Simulation summary

According to non-SCC DFTB (tight binding), spinel trisilicon tetranitride (+1% (111) biaxial strain) (remark: without LO-TO splitting) has a maximum zone-center phonon frequency (no LO-TO splitting) of 780 cm-1. In experiments on unstrained Si3N4 (P63/m), the highest zone-centre phonon is 1047 cm⁻¹ (Raman).
At the vdW-DF2 level, BaZnIn3 (I4mm) (remark: without LO-TO splitting) shows a maximum zone-center phonon frequency (no LO-TO splitting) of 148 cm-1.
According to PBEsol, In₃BAl₂Sb₆ (Pmm2, no. 25) (remark: without LO-TO splitting) has a maximum zone-center phonon frequency (no LO-TO splitting) of 512 cm-1.
At the rigid-ion Morse (force field) level, Sr2ZnO3 (Immm) (remark: without LO-TO splitting) shows a maximum zone-center phonon frequency (no LO-TO splitting) of 492 cm-1.
At the PET-MAD-S 1.6 (machine-learned potential) level, BaCu₂Al (R3̄m, no. 166) (+2.25% strain along the [0001] axis, no transverse cell relaxation) (remark: doubtful: a control may not isolate what it is meant to, or may not be quite as described; without LO-TO splitting) shows a maximum zone-center phonon frequency (no LO-TO splitting) of 301 cm-1.
At the EAM (force field) level, Ag₈Al (I4/mmm, no. 139) (+1.5% (110) biaxial strain) (remark: without LO-TO splitting) shows a maximum zone-center phonon frequency (no LO-TO splitting) of 220 cm-1.
According to MACE-MPA-0 (machine-learned potential), Ba₃Sc₄O₉ (R3̄, no. 148) (remark: without LO-TO splitting) has a maximum zone-center phonon frequency (no LO-TO splitting) of 687 cm-1.
According to MACE-MPA-0 (machine-learned potential), MoPdGe (P6̄2m, no. 189) (remark: doubtful: it relaxed to a cell whose proportions differ from the given one's by over 8%; without LO-TO splitting) has a maximum zone-center phonon frequency (no LO-TO splitting) of 241 cm-1.
At the PBEsol level, ordered Ba₀.₅Ca₀.₅S (P6₃/mmc, no. 194) (remark: without LO-TO splitting) shows a maximum zone-center phonon frequency (no LO-TO splitting) of 307 cm-1.
At the PBEsol level, LiZnP (F-43m) (-3% biaxial strain in the (111) plane) (remark: without LO-TO splitting) shows a maximum zone-center phonon frequency (no LO-TO splitting) of 414 cm-1. When unstrained LiZnP (F-43m) is measured, the highest zone-centre phonon is 363 cm⁻¹ (Raman scattering).
According to PBEsol, CdAlPSe (R3m, no. 160) (remark: without LO-TO splitting) has a maximum zone-center phonon frequency (no LO-TO splitting) of 403 cm-1.
According to PBEsol, GaB₃Sb₂As₂ (Cm, no. 8) (under uniaxial strain of -1% in the [010] direction) (remark: without LO-TO splitting) has a maximum zone-center phonon frequency (no LO-TO splitting) of 629 cm-1.
According to HSE06, PtNiGeSi (Pmm2, no. 25) (remark: without LO-TO splitting) has a maximum zone-center phonon frequency (no LO-TO splitting) of 402 cm-1.
According to MACE-MPA-0 (machine-learned potential), YZnSn₂ (P4/nmm, no. 129) (-1% (001) biaxial strain) (remark: without LO-TO splitting) has a maximum zone-center phonon frequency (no LO-TO splitting) of 175 cm-1.
At the r2SCAN+rVV10 level, CdGe2As2 (R-3m) (remark: without LO-TO splitting) shows a maximum zone-center phonon frequency (no LO-TO splitting) of 214 cm-1.
At the r²SCAN level, ordered Cd₀.₂₅Zn₀.₇₅O (P4̄m2, no. 115) (under uniaxial strain of +1% in the [001] direction) (remark: without LO-TO splitting) shows a maximum zone-center phonon frequency (no LO-TO splitting) of 542 cm-1.